First-principles data

- ordered In0.5Al0.5P [P3m1, #156], Mg at the Al position (Mg(Al)) (site 1 of 2), 1 of 8 replaced: PBE length of lattice vector a 4.046 angstrom, c-axis lattice parameter 13.38 angstrom, mean distance between the dopant and its 4 nearest neighbours 2.529 angstrom, lattice volume change on a per-atom basis 0.766 %
- TaSe2 (tantalum diselenide) [P6_3/mmc, #194]: PBE+D3(BJ) length of lattice vector a 3.422 angstrom, c-axis lattice parameter 12.66 angstrom; vs measured: a = 3.431 Å (2H)
- NiPS3 (nickel thiophosphate) [C2/m, #12]: PBE+D3(BJ) length of lattice vector a 5.749 angstrom, b 9.961 angstrom, c-axis lattice parameter 6.448 angstrom; vs measured: a = 5.808, b = 10.095, c = 6.63 Å (powder X-ray diffraction, on the paper's own axes)
- MnP-type PdSi [Pnma], Al substituting for Si, 1 in 16: PBEsol length of lattice vector a 5.577 angstrom, b 3.418 angstrom, c-axis lattice parameter 6.113 angstrom, mean distance between the dopant and its 8 nearest neighbours 2.604 angstrom, lattice volume change on a per-atom basis 0.263 %